With r2SCAN, we obtain for the (10-12) surface of LiPt (space group P-6m2) a surface energy of 1.39 J/m².
With r²SCAN+rVV10, we obtain for 1T-CrTe2 (space group P-3m1) (remark: the magnetic order is undecided) a net moment of 0.85 μB per atom. Experiment gives it a saturation moment per atom of 0.5667 μB.
With r2SCAN, we obtain for a Hf2Al3C4(0001) slab (space group P6_3/mmc, hexagonal) an adsorption energy of whole N2 in r2SCAN of -0.25 eV.
With r2SCAN, we obtain for a CoAl4(010) slab (space group Cmmm, orthorhombic) (no spin) a work function of 3.83 eV.
Calculations on Pt5Al3 (space group Pbam, orthorhombic) with RPBE yield an adsorption energy of H by RPBE of -0.371 eV.
Calculations on Sr9Sn3N2 (space group P-3m1) with r²SCAN+rVV10 yield a largest atomic moment of 0.02 μB, a magnetisation of 0.02 T and a size of the spin polarisation at Fermi level of 26 %.
With r²SCAN+rVV10, we obtain for SrZrO3 (strontium zirconate) (space group R3m, rhombohedral) a density-of-states mass of the electrons of 1.48 mₑ, a density-of-states mass of the holes of 3.18 mₑ, an electrons' least distance to the next band, among the states near their edge of 0.00 eV, an electron mass in the lightest direction of 0.68 mₑ, an electron mass in the heaviest direction of 0.75 mₑ and a distance from the electrons' edge to the other spin's of 0.00 eV.
With HSE06, we obtain for ScSbO4 (space group C2/c, monoclinic) a volume of 11.2 Å³ per atom.
Calculations on a Bi3GaO6(110) slab (space group Cmc2_1, orthorhombic) with band alignment in G0W0 (on r²SCAN's bands) (remark: the crystal distorts in a learned potential) yield an ionisation energy by G0W0 at the most stable face of 6.46 eV and an electron affinity by G0W0 of 2.64 eV.
With r2SCAN, we obtain for CaRuO4 (space group Cmcm) a largest atomic moment of 0.58 μB, a magnetisation of 0.00 T, a size of the spin polarisation at Fermi level of 0.00 % and a lead of parallel spins over the best other order of -24 meV per magnetic atom.
Calculations on an AlIr2O6(10-10) slab (space group P321, trigonal) with r2SCAN (remark: on (10−10), with the saddle 0.27 eV below the gas) yield a barrier to splitting gaseous H2 in r2SCAN of 0 eV.
With r²SCAN+U, we obtain for Ti8O13 (space group R-3, rhombohedral) a shear modulus of 67 GPa and a Young's modulus of 176 GPa.
With r2SCAN, we obtain for the Li(i) defect in Mg6Zn7 (space group R-3m, rhombohedral) (remark: with one Zn atom pushed out of its site, with the framework broken) a binding energy of one added Li atom of -0.99 eV.
With r2SCAN, we obtain for a LaPd5(21-30) slab (space group P6/mmm, hexagonal) a surface energy of 1.47 J/m².
With r2SCAN, we obtain for Al3BC3 (space group P6_3/mmc, hexagonal) a calculated band gap of 2.15 eV.
Calculations on Ce3Rh4Si4 (space group Immm) with r2SCAN yield a calculated band gap of 0.00 eV.